| compound | symmetry | system | experiment | method | remark | result |
|---|---|---|---|---|---|---|
| SnGe₅Se₅Te | P2/m | at 2 GPa | - | r2SCAN meta-GGA | - | lattice constant a 6.965 Å; unit-cell edge length b 4.025 Å; c 9.849 Å; ρ_calc 6.041 g/cm^3; average nearest-neighbour interatomic distance 2.798 Å; minimum distance from Te to its nearest neighbors 2.879 Å |
| Fe₂Pd₃Au | P4/mmm | spins alternating (110) planes | - | OFR2 | - | theoretical band-gap energy 0.00 eV |
| In₂CoAu₃Sn₃ | P3m1 | - | - | r2SCAN+rVV10 | not the ground state | net magnetization 0.24 Bohr magnetons per atom |
| TiIr₅ | F-43m | - | - | r2SCAN meta-GGA | - | formation enthalpy 0.12 eV/atom |
| ordered Ga₀.₅Al₀.₅Te₀.₁₂₅Se₀.₈₇₅ | P3m1 | +1.5% biaxial strain in the (0001) plane, other dimensions held | - | r2SCAN+D3(BJ) | - | theoretical direct gap E_g,dir 1.458 eV |
| Ni₃PdPt₄Pb₄ | I4mm | - | - | TM | - | D(E) averaged from about 0.4 eV below to about 0.4 eV above E_F 0.782 states/eV per atom |
| Y₂ScRu₉ | R-3m | - | - | SevenNet-0 (machine-learned potential) | without LO-TO splitting | ω_max(Γ) 335 cm⁻¹ |
| iridium | - | - | bulk modulus 355 GPa | DFT-LDA | - | bulk elastic modulus 407 GPa |
| C9H11NO3 | P1 | at 1 GPa | C9H11NO3 (P1) at ambient pressure: volume 9.32 Å³/atom (173 K, diffraction) | optB88-vdW | doubtful: it relaxed to a cell whose proportions differ from the given one's by over 8% | V/N 8.3 A^3/atom |
| Al₂STe₂ | Imm2 | - | - | PET-OMat-S (machine-learned potential) | - | G_H 14.41 GPa; Hill Young's modulus E_H 34.68 GPa; Poisson's ratio (Hill) 0.203; polycrystalline P-wave velocity 3.224 km/s; polycrystalline transverse sound velocity 1.969 km/s; Θ_D (elastic) 207.2 K |
| Ti₂TaMoGe₂ | Pmc2₁ | on the lattice of Hf2TaMoGe2 | - | OFR2 | - | D(E) averaged from about 0.4 eV below to about 0.4 eV above E_F 0.439 states/eV per atom |
| CdIrF₆ | R-3 | on the lattice of HgIrF6 | - | DFT (PBEsol) | - | net magnetization 0.12 Bohr magnetons per atom |
| Zr₄NO | Pmmm | - | - | r2SCAN meta-GGA | - | D(E) averaged from about 0.4 eV below to about 0.4 eV above E_F 0.445 states/eV per atom; energy relative to the I41md ordering 1.770 meV atom⁻¹ |
| TiCr₂Pt₉ | P4/mmm | - | - | r2SCAN meta-GGA | - | lattice constant a 3.906 Å; c 11.71 Å; ρ_calc 17.72 g/cm^3; average nearest-neighbour interatomic distance 2.739 Å |
| Mg₃Y₃Hg₃TlIn₂ | Imm2 | +1.5% shear strain between [010] and [001] | - | N12 | - | theoretical band-gap energy 0.00 eV |
| KNaTa2O6 | Amm2 | - | - | HSE06@PBE | - | theoretical direct gap E_g,dir 4.199 eV |
| NbMo₃Se₇Te | P3m1 | +1% biaxial strain in the (0001) plane | - | r2SCAN-L | doubtful: the average over energy may be far from the value at the Fermi level itself, and can even change the other way | D(E) averaged from about 0.4 eV below to about 0.4 eV above E_F 0.258 states/eV per atom |
| HfPdCu | I4mm | -0.5% biaxial strain in the (110) plane | - | HISS | - | V/N 15.9 A^3/atom |
| AgIn₈ | I4/mmm | at 2 GPa | - | r2SCAN meta-GGA | - | D(E) averaged from about 0.2 eV below to about 0.2 eV above E_F 0.401 states/eV per atom |
| VHf₂SeS₅ | Cm | at 1 GPa | - | TM | - | D(E) averaged from about 0.2 eV below to about 0.2 eV above E_F 0.380 states/eV per atom; spin polarization around the Fermi energy 91.37 %; largest atomic spin magnetic moment 1.174 μ_B |
| C₁₀H₁₀Cl₂N₂Pd | C2/m | - | - | rev-vdW-DF2 | - | theoretical direct gap E_g,dir 2.273 eV |
| GaAsS₄ | I-4 | on the lattice of InAsS4 | - | DFT (PBEsol) | - | theoretical direct gap E_g,dir 1.992 eV |
| In2PAs | P3m1 | - | - | HSE06 hybrid DFT | - | theoretical band-gap energy 0.00 eV |
| carbon dioxide-III | - | - | - | DD-RSH-CAM | - | theoretical band-gap energy 12.32 eV |
| V₆PdPt | Pm-3 | - | - | MACE-MPA-0 (machine-learned potential) | - | formation enthalpy -0.28 eV/atom |
| NaGaAs | C2/m | - | - | DFT-LDA | doubtful: the gap is so narrow that the bands may be crossed or inverted | theoretical direct gap E_g,dir 0.281 eV |
| ScNiZnAl | F-43m | - | - | DFT (PBEsol) | - | lowest q = 0 optical phonon frequency ν_opt (minus sign if imaginary) 115.8 cm⁻¹ |
| Ti4Pd3Au | Pm | - | - | DFT (PBEsol) | - | net magnetization 0.08 Bohr magnetons per atom |
| Pb₄CdTe₅ | Immm | - | - | PET-OMat-S (machine-learned potential) | - | lowest q = 0 optical phonon frequency ν_opt (minus sign if imaginary) -45.64 cm⁻¹ |
| PtTi | P213 | on the lattice of PtAl | - | DFT (PBEsol) | - | G_H 5.17 GPa; Hill Young's modulus E_H 15.43 GPa; elastic modulus C11 291.7 GPa; elastic modulus C12 280.8 GPa; elastic modulus C44 4.99 GPa; Poisson's ratio (Hill) 0.491 |
| ordered Sr₀.₅Ca₀.₅CuF₄ | I422 | on the lattice of SrCaAg2F8 | - | r2SCAN meta-GGA | - | net magnetization 0.17 Bohr magnetons per atom |
| dihafnium silicide | Pnma | - | Hf2Si (I4/mcm): formation enthalpy -188.3 kJ/mol | r2SCAN meta-GGA | - | formation enthalpy -0.62 eV/atom |